{"formula": "Cu1 In2 Sn2", "sg": "I4/mmm", "xc": "DFT (PBEsol)", "lattice constant a [Å]": 3.149, "cell parameter along the c axis [Å]": 23.00, "ρ [g/cm³]": 7.725, "mean nearest-neighbour (NN) spacing [Å]": 2.971}
{"formula": "Hf1 Pt1 Se6 Sn1", "sg": "P3m1", "xc": "SevenNet-0+D3(BJ) (machine-learned potential)", "Hill-averaged shear modulus G_H [GPa]": 13.57, "Hill-averaged Young's modulus [GPa]": 35.99, "c11 [GPa]": 88.07, "c12 [GPa]": 36.13, "c13 [GPa]": 19.23, "c33 [GPa]": 32.22}
{"formula": "D023 MnPd3", "sg": "I4/mmm", "case": "spins ferromagnetic", "xc": "DFT (PBE)", "cell volume per atom [Å3/atom]": 15, "measured": "MnPd3 (I4/mmm): volume = 14.83 Å³/atom (diffraction)"}
{"formula": "Al1 As1 Ga1 P1", "sg": "Pmm2", "case": "-0.8% uniaxial strain along [010]", "xc": "PBE0@PBE", "calculated direct band gap [eV]": 2.735}